| formula | space group | system | method | remark | result | measured |
|---|---|---|---|---|---|---|
| Cr₂PtW | Ama2, No. 40 | - | SevenNet-0 (machine-learned potential) | - | polycrystalline shear wave velocity 1.686 km/s; Θ_D (elastic) 236.4 K | - |
| BiInNi(110) surface | F4̄3m, No. 216 | slab thickness = 9.0 Å | optPBE-vdW | - | density of states within about 0.2 eV of the Fermi energy 0.395 states/eV per atom | - |
| Al₁₂CuNi | R3̄, No. 148 | - | WC | - | density of states within about 0.4 eV of the Fermi energy 0.398 states/eV per atom; formation energy referenced to the R3̄ phases of NiAl₆ and CuAl₆ -0.344 meV per atom | - |
| BaGe₃Sr | Cmcm, No. 63 | - | HISS | - | density of states within about 0.2 eV of the Fermi energy 0.445 states/eV per atom | - |
| AuGa₂La | Cmcm, No. 63 | - | r²SCAN+SOC | - | average volume per atom 21 Å3/atom | - |
| MoRu2Si | P4/mmm | - | DFT (PBEsol) | - | E_form -0.4 eV atom⁻¹ | - |
| BaSe₃ | Cmcm, No. 63 | S_Se defect (4-fold site), x_S = 4.17% | HSE06 hybrid DFT | - | a 8.506 angstrom; unit cell dimension b 10.83 angstrom; c lattice constant 5.979 angstrom; avg. dopant–NN distance (2 neighbors) 2.225 angstrom; volumetric strain based on volume per atom -0.151 % | - |
| Fe₂NbV | P4/mmm, No. 123 | Ti_V defect, on 1 of 8 sublattice sites | r²SCAN+rVV10 | doubtful | density of states within about 0.4 eV of the Fermi energy 0.813 states/eV per atom; spin polarisation of the electronic states near the Fermi level 19.49 %; total magnetization of the cell 18.21 μB; maximum atom-resolved spin moment 2.247 μB | - |
| L-FMg₂N(110) surface | - | slab thickness = 5.9 Å | HSEsol | - | calculated minimum direct energy gap 1.859 eV | - |
| CaClInO₂ | C2/m, No. 12 | - | HSE12s | - | calculated max. energy gap near E_F 4.596 eV; calculated E_LUMO − E_HOMO 4.596 eV | - |
| AlGe₂MgY(112̄0) surface | P3m1, No. 156 | slab thickness = 4.2 Å | HSE06 hybrid DFT | - | calculated minimum direct energy gap 1.229 eV | - |
| CoCu | R3̄m, No. 166 | - | r2SCAN meta-GGA | - | density of states within about 0.2 eV of the Fermi energy 0.469 states/eV per atom; average v_F 5.763 10⁵ m/s; spin polarisation of the electronic states near the Fermi level -43.02 %; maximum atom-resolved spin moment 1.876 μB | - |
| MoCo5 | P-62m | Pt substituting for Co (next to 9 Co and 3 Mo), 1 in 30 | DFT (PBEsol) | doubtful: two programs disagree under PBEsol | total magnetization of the cell 22.63 μB | - |
| C₃N₂Zr₅ | R3̄m, No. 166 | neutral V_Zr defect (site 2 of 3), 40 atoms per supercell | OFR2 | - | density of states within about 0.4 eV of the Fermi energy 0.174 states/eV per atom | - |
| NbNi₅ | F4̄3m, No. 216 | W_Nb defect, on 1 of 4 sublattice sites | DFT (PBEsol) | - | substitutional energy 1.1 eV | - |
| Cr2Mn | P-3m1 | (10-10) surface, 10.2 Å film | r²SCAN+rVV10 | - | density of states within about 0.2 eV of the Fermi energy 1.177 states/eV per atom | - |
| Ta4N5 | I4/m | P substituting for N (4-fold site), 1 in 20 | DFT (PBEsol) | - | substitutional energy 3.5 eV | - |
| Cu₃Ni₅Ru | Imm2, No. 44 | - | r2SCAN meta-GGA | - | bulk modulus B 201 GPa | - |
| rutile O₂V | - | P_V defect, on 1 of 8 sublattice sites | r²SCAN-L | - | density of states within about 0.4 eV of the Fermi energy 0.397 states/eV per atom; spin polarisation of the electronic states near the Fermi level 97.87 %; total magnetization of the cell 8 μB; maximum atom-resolved spin moment 1.223 μB | - |
| K2CuVSe4 | Fddd | - | DFT (PBEsol) | - | average volume per atom 26 Å3/atom | volume 27.39 Å³/atom (293 K, diffraction) |
| MgPt₂W | P4/mmm, No. 123 | Ag_Mg defect, on 1 of 8 sublattice sites | optB86b-vdW | - | density of states within about 0.4 eV of the Fermi energy 0.495 states/eV per atom | - |
| NbMo4CuAl2 | Pm | - | HSE06 hybrid DFT | - | density of states within about 0.4 eV of the Fermi energy 0.407 states/eV per atom | - |
| Mg4Ir2GeSi | P-6m2 | Sb substituting for Ge, 1 in 4 | r²SCAN+SOC | - | density of states within about 0.4 eV of the Fermi energy 0.249 states/eV per atom | - |
| RbLuO2 | P63/mmc | (11-20) surface, 5.1 Å film | r²SCAN+D3(BJ) | - | calculated bandgap 1.8 eV | - |